Calculated properties

Within DFT (r2SCAN), a neutral Ga vacancy in Mg5Rh4Ga2 (P-1) (33-atom cell) is found to have an average outward displacement of the defect's nearest neighbors of -0.053 angstrom and a maximum host-atom displacement of 0.396 angstrom. A neutral vacancy on the fluorine sublattice (VF) (next to 1 Na and 1 Nb) in tetragonal Cs₂NaNbOF₅ (I4mm) (30-atom host supercell) was studied in DFT (LDA) (remark: doubtful: the average over energy may be far from the value at the Fermi level itself, and can even change the other way), where its DOS within ~0.4 eV of EF equals 0.362 states/eV per atom. A neutral O interstitial in MgMnAu14 (P4/mmm) (32-atom cell, from the pure elements) was studied in DFT (LDA) (remark: doubtful: it includes the strain energy of another functional's geometry), where its formation energy equals 0.38 eV. A neutral vacancy on the hafnium sublattice (VHf) in tetragonal HfTi₂C₃ (I4/mmm) (30-atom host supercell) was studied in hybrid DFT (HSE06), where its DOS within ~0.4 eV of EF equals 0.177 states/eV per atom. the rhombohedral SrUO₄(11-20) surface (slab thickness = 3.9 Å) was studied in DFT (r2SCAN), where its E_vac − E_CBM equals 2.69 eV. A substitutional silver impurity at the zinc site (AgZn) (site 1 of 2) in monoclinic Mg₃Cd₂Zn₂O₇ (Cm) (1 out of 6) was studied in DFT (r2SCAN), where its net spin magnetic moment per cell equals 1 μ_B and its largest single-site spin moment (m_max) equals 0.337 μ_B. A neutral vacancy on the sulfur sublattice (VS) (site 2 of 2) in orthorhombic Sc₅PS₄ (Immm) (30-atom host supercell) was studied in DFT (r2SCAN), where its average outward displacement of the defect's nearest neighbors equals 0.034 angstrom and its maximum host-atom displacement equals 0.063 angstrom. A substitutional zirconium impurity at the hafnium site (ZrHf) in tetragonal HfNbAu (P4/nmm) (1 out of 8) was studied in r²SCAN-L, where its DOS within ~0.4 eV of EF equals 0.782 states/eV per atom. Within PET-MAD-S 1.6+D3(BJ) (machine-learned potential), triclinic CdHgV₂O₆ (P1) is found to have a G_VRH of 14.65 GPa, a Young's modulus (Voigt–Reuss–Hill average) of 40.31 GPa, a frequency of the highest optical mode at Γ in the computed cell of 970.4 1/cm, a Poisson's ratio from the Hill-averaged bulk and shear moduli of 0.376, a longitudinal wave speed cL in a polycrystal of 3.582 km/s and a transverse acoustic velocity vT in polycrystalline form of 1.597 km/s. A neutral vacancy on the oxygen sublattice (VO) (site 2 of 2) in rhombohedral CuNi₂GeO₆ (R3) (40-atom host supercell) was studied in DFT (PBEsol) (remark: doubtful), where its DOS within ~0.4 eV of EF equals 0.504 states/eV per atom, its spin polarization ratio near the Fermi energy equals 33.63 %, its net spin magnetic moment per cell equals 3.781 μ_B and its largest single-site spin moment (m_max) equals 1.149 μ_B. Within DFT (PBEsol), orthorhombic Bi₂OS₂ (Ibam) is found to have a calculated widest DOS gap near the Fermi level EF of 1.199 eV and a calculated electronic gap between occupied and empty levels of 1.199 eV. In the lab, Bi2OS2 (P4/nmm) shows an optical gap of 0.99 eV (from a Tauc plot that assumes a direct transition, at an unstated temperature, by diffuse reflectance, on a powder). Within r²SCAN+rVV10, S substituting for F (site 1 of 3) in NiBiF5 (C2/c) (1 in 20) (remark: not the ground state) is found to have a net spin magnetic moment per cell of 9 μ_B and a largest single-site spin moment (m_max) of 1.800 μ_B. Within DFT (LDA), a substitutional cadmium impurity at the sodium site (CdNa) in tetragonal CsRbNa₂S₂ (P4mm) (1 out of 8) (remark: doubtful: it includes the strain energy of another functional's geometry) is found to have a substitution energy of 2.02 eV. Within PBEsol+DMFT, In substituting for Ni in Ni2GeO4 (Fd-3m) (1 in 8) is found to have a largest persistent d-electron local moment in the paramagnet of 1.886 μ_B and a largest instantaneous d-shell magnetic moment of 1.918 μ_B. the rhombohedral Cr₂GaC(11-20) surface (R3m) (slab thickness = 5.6 Å) was studied in PBEsol+DMFT, where its largest persistent d-electron local moment in the paramagnet equals 2.527 μ_B and its largest instantaneous d-shell magnetic moment equals 2.990 μ_B. Within DFT (PBEsol), Sc substituting for Sr in SrCa3Mg (Pm-3m) (1 in 6) is found to have a substitution energy of 0.53 eV. Within hybrid DFT (HSE06), a substitutional mercury impurity at the aluminum site (HgAl) (site 3 of 3) in orthorhombic La₂CoAl₈ (Cmmm) (1 out of 24) is found to have a DOS within ~0.4 eV of EF of 0.278 states/eV per atom. Within hybrid DFT (HSE06), a substitutional copper impurity at the nickel site (CuNi) (next to 1 La, 4 Ni, 3 Sn and 3 Y) in hexagonal LaYNi₄Sn₂ (P-6m2) (1 out of 16) (remark: doubtful: it includes the strain energy of another functional's geometry) is found to have a substitution energy of 0.22 eV. Within hybrid DFT (HSE06), the monoclinic MgBeSe₂(010) surface (Cm) (slab thickness = 9.6 Å) is found to have a mean NN distance of 2.286 angstrom, a film thickness measured between the outermost atomic centers of 8.245 angstrom and a minimum interatomic distance of 2.140 angstrom. Within SCAN+rVV10, the cubic IrCoGe₂(110) surface (Fm-3m) (slab thickness = 8.5 Å) is found to have a DOS within ~0.2 eV of EF of 0.476 states/eV per atom and a largest single-site spin moment (m_max) of 1.600 μ_B. Within DFT (r2SCAN), a (010) slab of MgNi₅ (around 11 angstroms thick, outermost nickel swapped out for platinum) is found to have a magnetic moment per atom of 0.31 μB per atom. tetragonal Hf₂NbGa (P4/mmm) was studied in PET-MAD-S 1.6 (machine-learned potential), where its stiffness matrix element C11 equals 116.4 GPa, its stiffness matrix element C12 equals 126.3 GPa, its stiffness matrix element C13 equals 94.05 GPa, its stiffness matrix element C33 equals 155.9 GPa and its stiffness matrix element C44 equals 57.81 GPa. MgHgGePbP4 (I-4) was studied in DFT (LDA), where its ΔHf equals -0.04 eV/atom. orthorhombic RbNaCdTe₂ (Cccm) was studied in SevenNet-0 (machine-learned potential), where its ΔHf equals -0.85 eV/atom.